{"formula": "Sr₂In₆Si", "sg": "P3̄m1", "xc": "LDA", "calculated band gap [eV]": 0.0}
{"formula": "PbCu₂SiTe₄", "sg": "I222", "case": "constrained to the BaCu₂SiTe₄ lattice", "xc": "B1WC", "onset of strong absorption (10 per μm) [eV]": 2.127, "reflectance at 589 nm [%]": 37.46, "refractive index at 589 nm": 4.108, "extinction coefficient at 589 nm": 0.428, "refractive index at 193 nm": 1.436, "extinction coefficient at 193 nm": 2.068}
{"formula": "ZnN₂O₆", "sg": "Pa3̄", "xc": "HSE06@PBE", "calculated smallest direct gap [eV]": 5.596}
{"formula": "Co₃Mn", "sg": "P6̄m2", "xc": "LDA", "density of states within about 0.2 eV of the Fermi level [states/eV per atom]": 1.394, "mean Fermi velocity [10⁵ m/s]": 2.673, "spin polarisation near the Fermi level [%]": 8.74, "largest spin moment on one atom [μB]": 1.206, "observed": "Co0.75Mn0.25 (alloy, Fm-3m): ordered moment = 0.6 μB (for Co, average moment)"}
{"formula": "Zr₃WN₆", "sg": "Cmc2₁", "xc": "vdW-DF3-opt2", "remark": "doubtful: it includes the strain energy of another functional's geometry", "formation energy [eV/atom]": -1.4}
{"formula": "Ag₂AuAl", "sg": "P4/mmm", "xc": "PBEsol", "volume [Å³/atom]": 16}
{"formula": "GeTiO₃", "sg": "P4mm", "case": "under 12 GPa", "xc": "HSE06", "mean electron effective mass [m_e]": 0.36}
{"formula": "Zr₃AlN", "sg": "Cmcm", "case": "+3% strain along the [001] axis, no transverse cell relaxation", "xc": "r2SCAN", "density of states within about 0.2 eV of the Fermi level [states/eV per atom]": 0.505, "energy relative to the unstrained cell [meV/atom]": 12.07, "uniaxial stress, positive in tension [GPa]": 7.058}
{"formula": "C₁₄H₁₀", "sg": "P2₁", "case": "under 1 GPa", "xc": "r²SCAN+rVV10", "remark": "doubtful", "mean electron effective mass [m_e]": 2.61}
{"formula": "CdGeS₂", "sg": "P4/mmm", "case": "constrained to the MgGeS₂ lattice", "xc": "r2SCAN", "bulk modulus [GPa]": 103}
{"formula": "Be8ZrTa3", "sg": "Fmmm", "xc": "PBEsol", "elastic Debye temperature [K]": 583.2}
{"formula": "La₅Zn₂Sn", "sg": "I4/mcm", "xc": "LDA", "density of states within about 0.4 eV of the Fermi level [states/eV per atom]": 1.220}
{"formula": "CrIn2Se2S2", "sg": "Imma", "case": "spins ferromagnetic", "xc": "HSE06", "calculated band gap [eV]": 0.0}
{"formula": "TiRh", "sg": "P4/mmm", "xc": "HSE06", "bulk modulus [GPa]": 215}
{"formula": "Fe₂Co₂Ga", "sg": "R3̄m", "xc": "PET-OMat-S (machine-learned potential)", "shear modulus (Hill average) [GPa]": 75.28, "Young's modulus (Hill average) [GPa]": 196.0, "elastic constant C11 [GPa]": 313.5, "elastic constant C12 [GPa]": 108.1, "elastic constant C13 [GPa]": 80.63, "elastic constant C33 [GPa]": 319.7}
{"formula": "Cs₃H₂F", "sg": "I4/mmm", "xc": "LDA", "hole mass (harmonic mean over directions) [m_e]": 0.827, "median energy of the optical transitions [eV]": 7.520}
{"formula": "InSb4Te7", "sg": "P-3m1", "xc": "r²SCAN+rVV10", "density of states within about 0.4 eV of the Fermi level [states/eV per atom]": 0.233}
{"formula": "CrPt", "sg": "P4/mmm", "xc": "WC", "net magnetic moment [μB/atom]": 0.0}
{"formula": "Sc₂ZrTaN₄", "sg": "P2/m", "xc": "PET-OMat-S (machine-learned potential)", "volume [Å³/atom]": 11}
{"formula": "TiVSnS6", "sg": "R3", "xc": "LDA", "density of states within about 0.2 eV of the Fermi level [states/eV per atom]": 0.291}
{"formula": "Co₄Pt₃", "sg": "I4/mmm", "xc": "PBEsol", "remark": "doubtful: the cell is unstable against strain in DFT", "bulk modulus [GPa]": 255}
{"formula": "NbSiC₂", "sg": "P3m1", "xc": "PBEsol", "volume [Å³/atom]": 12}
{"formula": "β-MoNi₄", "xc": "SevenNet-0 (machine-learned potential)", "volume [Å³/atom]": 12, "observed": "volume = 11.66 Å³/atom (diffraction)"}
{"formula": "Nb3Cu", "sg": "Pm-3n", "case": "on the lattice of Nb3Au", "xc": "HSE06", "density of states within about 0.2 eV of the Fermi level [states/eV per atom]": 1.216, "Poisson's ratio (Hill average)": 0.381, "longitudinal speed of sound in a polycrystal [km/s]": 4.771, "transverse speed of sound in a polycrystal [km/s]": 2.094, "elastic Debye temperature [K]": 270.6}